First-principles data

When La₂MgPtO₆ in #14 is calculated with HSE06, the calculated smallest direct gap is 3.90 eV.

When RbK₂CrO₄ in #42 is calculated with r2SCAN+U, the calculated smallest direct gap is 0.83 eV.

When Sn₄(C₂O₄)(PO₄)₂ in #14 is calculated with HSE06, the calculated smallest direct gap is 3.29 eV and the calculated E_g (with SOC) is 3.29 eV.

We ran HSE06 on Al5Sb3Te3 in Pmm2 and found that its calculated smallest direct gap is 1.57 eV.

When AgMg₂AlSe₄ in #121 is calculated with HSE06, the calculated smallest direct gap is 2.91 eV.

When stannite Cu₂ZnSiTe₄ in #121 is calculated with HSEsol, the calculated smallest direct gap is 1.18 eV, the calculated E_g (with SOC) is 0.85 eV, the crystallographic density D_x is 5.85 g/cm³ and the energy above the convex hull of competing phases is -8 meV per atom. When it is measured, the band gap is 1.47 eV (tetragonal), the band gap is 1.47 eV (stannite, 300 K, direct) and the density is 5.77 g/cm³ (stannite, 300 K, X-ray).

When spinel Y₂CdSe₄ is calculated with HSE06, the calculated smallest direct gap is 1.48 eV.

We ran HSE06 on Bi₂Ga₄O₉ in #55 and found that its calculated smallest direct gap is 4.28 eV and its calculated E_g (with SOC) is 4.07 eV. In experiments on it, the band gap is 2.75 eV (powder).

When Cu₂MgSiSe₃S in #31 is calculated with HSE06, the calculated smallest direct gap is 2.42 eV.

We ran HSE06 on lanthanum orthoantimonate in #14 and found that its calculated smallest direct gap is 5.00 eV.

When sodium ditungstate in #36 is calculated with HSE06, the calculated smallest direct gap is 3.84 eV.

When Sc₂Se₂S in #12 is calculated with HSE06, the calculated smallest direct gap is 2.33 eV and the calculated E_g (with SOC) is 1.33 eV.

We ran HSE06 on Zn₂SnS₄ in #82 and found that its calculated smallest direct gap is 2.63 eV, its calculated E_g (with SOC) is 2.61 eV, its crystallographic density D_x is 3.94 g/cm³ and its energy above the convex hull of competing phases is 40 meV per atom.

We ran HSE06 on NaNbS₂ in #194 and found that its calculated smallest direct gap is 1.77 eV and its calculated E_g (with SOC) is 1.12 eV.

We ran HSE06 on GaSiSe₃ in #148 and found that its calculated smallest direct gap is 2.01 eV and its calculated E_g (with SOC) is 1.58 eV.

We ran HSE06 on LiInGe2O6 in Pbca and found that its calculated smallest direct gap is 4.56 eV and its calculated E_g (with SOC) is 4.56 eV.